{"formula": "beta-TeVO4", "xc": "PBE+U", "cell volume per atom [Å³/atom]": 13.3, "experimental value": "volume 13.41 Å³/atom (diffraction)"}
{"formula": "rhombohedral Sn3ZrS8", "sg": "R-3m, rhombohedral", "case": "-0.75% biaxial strain in the (0001) plane", "xc": "PBE", "strain perpendicular to the (0001) plane [%]": 0.340}
{"formula": "tetragonal Cu2TaZr", "sg": "P4mm, tetragonal", "case": "at 6 GPa", "xc": "PBEsol", "cell volume per atom [Å³/atom]": 15.1}
{"formula": "monoclinic CdAsTe3", "sg": "C2/m, monoclinic", "case": "-2% biaxial strain in the (001) plane", "xc": "rev-vdW-DF2", "remark": "doubtful", "density of states N(E) averaged over approximately EF ± 0.2 eV [states/eV per atom]": 0.250}
{"formula": "monoclinic TiZrH4", "sg": "C2/m, monoclinic", "case": "-3% biaxial strain in the (001) plane", "xc": "RPBE", "remark": "doubtful: it includes the strain energy of another functional's geometry", "elastic strain energy [meV/atom]": 7.331}
{"formula": "rhombohedral Zn5CdMg2Se8", "sg": "R3m, rhombohedral", "case": "on the lattice of Mg2CdZn5S8", "xc": "PBE", "avg. NN distance rNN [angstrom]": 2.393, "Se-site bond length averaged over the 4 nearest neighbours [angstrom]": 2.414}
{"formula": "trigonal MoTi2N3", "sg": "P-3m1, trigonal", "case": "at 4.5 GPa", "xc": "LDA", "density of states N(E) averaged over approximately EF ± 0.2 eV [states/eV per atom]": 0.499}
{"formula": "WReS2Se2", "sg": "Pm", "case": "+1.5% biaxial strain in the (001) plane", "xc": "LDA", "cell volume per atom [Å³/atom]": 18.3}
{"formula": "monoclinic NiPdGe2", "sg": "P2_1/m, monoclinic", "case": "-3% biaxial strain in the (001) plane", "xc": "LDA", "density of states N(E) averaged over approximately EF ± 0.2 eV [states/eV per atom]": 0.357, "elastic strain energy [meV/atom]": 17.89, "average in-plane stress (tensile positive) [GPa]": -6.540}
{"formula": "MgCu2O3", "sg": "P3m1", "xc": "RPBE", "cell volume per atom [Å³/atom]": 12.5, "experimental value": "MgCu2O3 (Pmmn): volume 9.94 Å³/atom (diffraction)"}
{"formula": "Fe3C2", "sg": "I4/mmm", "case": "+1.5% biaxial strain in the (001) plane, other dimensions held", "xc": "PBE", "net spin moment [Bohr magnetons per atom]": 0.87}
{"formula": "monoclinic MoHfZrSi6", "sg": "P2, monoclinic", "xc": "PBEsol", "density of states N(E) averaged over approximately EF ± 0.2 eV [states/eV per atom]": 0.248}
{"formula": "orthorhombic Cd3CS", "sg": "Pmmm, orthorhombic", "xc": "RPBE", "formation energy [eV/atom]": 0.44}
{"formula": "orthorhombic TiZrPb2O6", "sg": "Pmm2, orthorhombic", "case": "+2.4% biaxial strain in the (010) plane", "xc": "PBE", "remark": "doubtful", "me* [m_e]": 0.54}
{"formula": "h-MgO", "sg": "P63/mmc", "xc": "rigid-ion Morse (force field)", "K0 [GPa]": 134, "experimental value": "MgO (phase not stated): bulk modulus 160 GPa (single crystal, adiabatic, Birch-Murnaghan fit, shock-wave Hugoniot)"}
{"formula": "Pb2STe", "sg": "Pm", "xc": "LDA", "directionally averaged hole effective mass (harmonic mean) [m_e]": 0.123}
{"formula": "orthorhombic WNbO4", "sg": "Cmmm, orthorhombic", "xc": "PBE", "d_max from W to its first coordination shell [angstrom]": 2.054}
{"formula": "orthorhombic AlGaCu2O4", "sg": "Pnnm, orthorhombic", "case": "-3% biaxial strain in the (001) plane", "xc": "TASK", "remark": "doubtful", "directionally averaged hole effective mass (harmonic mean) [m_e]": 3.090}
{"formula": "hexagonal PbPt2Co2Ge", "sg": "P-6m2, hexagonal", "xc": "r²SCAN", "remark": "doubtful", "cell volume per atom [Å³/atom]": 16.0}
{"formula": "IrAu", "sg": "Pm-3m", "xc": "r²SCAN", "remark": "doubtful", "average Fermi velocity [10⁵ m/s]": 4.803}
{"formula": "In2Al3Sb2As3", "sg": "R3m", "xc": "r²SCAN", "density [g/cc]": 4.689, "avg. NN distance rNN [angstrom]": 2.561, "unit-cell edge length a [angstrom]": 4.267, "unit-cell parameter c [angstrom]": 52.48, "Sb-site bond length averaged over the 4 nearest neighbours [angstrom]": 2.696}
{"formula": "trigonal ZnCdSe2", "sg": "P3m1, trigonal", "case": "at 6 GPa", "xc": "PBEsol", "unit-cell edge length a [angstrom]": 3.994, "unit-cell parameter c [angstrom]": 6.693, "density [g/cc]": 6.028, "avg. NN distance rNN [angstrom]": 2.425}
{"formula": "orthorhombic RuVO4", "sg": "Cmmm, orthorhombic", "case": "+2% biaxial strain in the (001) plane", "xc": "PBEsol", "density of states N(E) averaged over approximately EF ± 0.2 eV [states/eV per atom]": 0.543, "elastic strain energy [meV/atom]": 10.95, "average in-plane stress (tensile positive) [GPa]": 9.137}
{"formula": "Zn4Te3S", "sg": "Cm", "case": "+3% uniaxial strain along [010]", "xc": "LDA", "computed band gap [eV]": 0.45}